DFT-r2SCAN run on TaW2 (space group I4/mmm) finished: direction-averaged ρλ = 10.11 10⁻¹⁶ Ω m², bulk resistivity × MFP, basal plane = 9.502 10⁻¹⁶ Ω m², ρ0 × λ (∥ c) = 11.60 10⁻¹⁶ Ω m², Poisson's ratio (Voigt–Reuss–Hill average) = 0.305, longitudinal wave velocity of the polycrystalline aggregate = 4.907 km/s, polycrystalline transverse sound velocity = 2.600 km/s
DFT-PBEsol run on NiYBC (space group No. 129) finished: near-Fermi-level density of states (DOS, window half-width ≈ 0.2 eV) = 0.193 states/eV per atom
PBE+D3 run on rock-salt sodium fluoride (space group No. 225), ε_[110] = -2%, uniaxial finished: harmonic mean of the directional hole effective masses = 2.369 m0, E(ε) − E(0) = 1.086 meV/atom, tension-positive uniaxial stress = -1.380 GPa
PW91 run on NbRu3Al2 (space group P-3m1) finished: mean atomic volume = 14.5 Å³/atom
DFT-PBEsol run on boron subphosphide (space group No. 166) finished: mean atomic volume = 8.7 Å³/atom
DFT-HSE06 run on luzonite Al0.25Ga0.75As (space group No. 215) (remark: doubtful: it includes the strain energy of another functional's geometry) finished: E_mix (ref. GaAs and AlAs, both F-43m) = 2.059 meV/atom
DFT-PBE run on clausthalite (lead(II) selenide) (remark: without LO-TO splitting) finished: highest-frequency Γ mode without LO–TO splitting = 31 cm⁻¹; vs expt.: zone-centre TO phonon 5.5 meV, or 44.4 cm⁻¹ (rock-salt)
DFT-PBEsol run on GaBNP (space group P3m1), on the lattice of InBNP finished: calculated E_gap = 0.00 eV
optB88-vdW run on ordered Sn0.5Ge0.5S0.5Se0.5 (space group No. 160), (0001) biaxial strain, ε = -1.5% finished: E(ε) − E(0) = 2.874 meV/atom, mean in-plane stress σ∥ (positive = tensile) = -1.220 GPa
PET-OMAD-S (machine-learned potential) run on antifluorite dimagnesium germanide (space group No. 225) finished: mean atomic volume = 21.4 Å³/atom
DFT-PBE run on titanium (space group No. 225) finished: mean atomic volume = 17.4 Å³/atom; vs expt.: Ti (P63/mmc): volume 17.64 Å³/atom (diffraction)
DFT-PBEsol run on chalcopyrite NaPN2 (space group No. 122) finished: calculated E_gap = 4.61 eV
PET-OMat-S (machine-learned potential) run on rock-salt zirconium mononitride, (001)-plane biaxial strain: -2.25%, cell clamped out of plane finished: E(ε) − E(0) = 24.91 meV/atom, mean in-plane stress σ∥ (positive = tensile) = -15.68 GPa
DFT-PBEsol run on Nb2TaN3 (space group No. 187) (remark: doubtful) finished: near-Fermi-level density of states (DOS, window half-width ≈ 0.2 eV) = 0.092 states/eV per atom
DFT-PBEsol run on molybdenum monophosphide (space group No. 187) finished: elastic tensor component C13 = 167.7 GPa, elastic tensor component C33 = 517.2 GPa, elastic tensor component C44 = 183.8 GPa, Poisson's ratio (Voigt–Reuss–Hill average) = 0.246, longitudinal wave velocity of the polycrystalline aggregate = 7.617 km/s, polycrystalline transverse sound velocity = 4.422 km/s
DFT-PBEsol run on ordered GaP0.5As0.5 (space group No. 156) finished: mean atomic volume = 21.3 Å³/atom
DFT-PBEsol run on cubic tantalum monocarbide finished: lattice parameter along the a axis = 4.440 Å, theoretical density = 14.64 g/cm^3, nearest-neighbor distance averaged over all atoms = 2.220 Å, shortest C–neighbor distance in the first coordination shell = 2.220 Å, maximum first-shell C–neighbour separation r_max = 2.220 Å; vs expt.: a = 4.45 Å, density 14.3 g/cm³ (298 K)
DFT-PBEsol run on AuCu3-type Pt3Y finished: average electron speed at the Fermi level = 4.041 10⁵ m/s, modulus of rigidity (Hill average) = 87.10 GPa, polycrystalline Young's modulus (Hill) = 227.6 GPa, elastic tensor component C11 = 282.6 GPa, elastic tensor component C12 = 152.4 GPa, elastic tensor component C44 = 105.9 GPa
Stillinger-Weber (force field) run on zinc-blende cadmium(II) sulfide, at 6 GPa finished: mean atomic volume = 22.8 Å³/atom; vs expt.: CdS (F-43m) at ambient pressure: volume 24.81 Å³/atom (diffraction)
revPBE run on MgLi7 (space group No. 187) finished: near-Fermi-level density of states (DOS, window half-width ≈ 0.4 eV) = 0.453 states/eV per atom
DFT-PBEsol run on rock-salt strontium monoselenide finished: harmonic mean of the directional hole effective masses = 0.403 m0, modulus of rigidity (Hill average) = 29.27 GPa, polycrystalline Young's modulus (Hill) = 72.32 GPa, elastic tensor component C11 = 107.0 GPa, elastic tensor component C12 = 14.83 GPa
DFT (LDA) run on CsKH2 (space group P4/mmm) finished: harmonic mean of the directional hole effective masses = 0.557 m0
revPBE run on TiSiC2 (space group No. 115) finished: effective mass of electrons = 0.45 m0
PET-OMat-S (machine-learned potential) run on ordered Hf0.5Zr1.5AlC (space group No. 156) finished: mean atomic volume = 17.2 Å³/atom